ωB97M-V//r2SCAN+rVV10 predicts that WCl5 on amorphous HfO2 bearing 6.7 nm⁻² F (molecular adsorption, coverage 0.84 nm⁻²) (remark: not checked against measurements; one small patch, and a learned potential made the glass; the surface is metastable, as it has a lower form; a bond of the surface opens) has an adsorption energy (negative if bound) of -2.37 eV. RPBE gives Co2MoB4 (space group No. 71) a length of lattice vector a of 3.0401 angstrom, a unit-cell edge length b of 3.0822 angstrom and a lattice constant c of 12.5071 angstrom. In experiments on it, a = 3.018, b = 3.079, c = 12.57 Å (diffraction, on the paper's own axes). harmonic transition-state theory on rev-vdW-DF2 gives TaF5(a) → TaF4(a) + F(a) on Si-terminated TaSi2(10-12) predosed to a coverage of 7.9 Cl atoms/nm² (supercell area of 1.53 nm²) (remark: this method missed its lab check on clean surfaces' barriers; the surface itself rearranges; counts from the reactant's rearranged layer; the top may be too high, as its layer is in a higher form than the reactant's; may include a further rebuilding of the surface; may be too fast, as any rise to the separated fragments isn't counted) a log10 of the reactive sticking coefficient at 300 °C, neglecting site blocking by the layer of -17.4. G0W0@ωB97X-D3(BJ)//ωB97X-D3(BJ) gives gaseous Cu(CO)2 (name: dicarbonylcopper) (remark: not checked against measurements) an electron binding energy of occupied level 1, numbered downward from the highest with degenerate levels taken together of 6.0 eV, an electron binding energy of occupied level 2, numbered downward from the highest with degenerate levels taken together of 10.6 eV, an electron binding energy of occupied level 3, numbered downward from the highest with degenerate levels taken together of 11.2 eV, an electron binding energy of occupied level 4, numbered downward from the highest with degenerate levels taken together of 11.5 eV, an electron binding energy of occupied level 5, numbered downward from the highest with degenerate levels taken together of 14.7 eV and an electron binding energy of occupied level 6, numbered downward from the highest with degenerate levels taken together of 15.0 eV.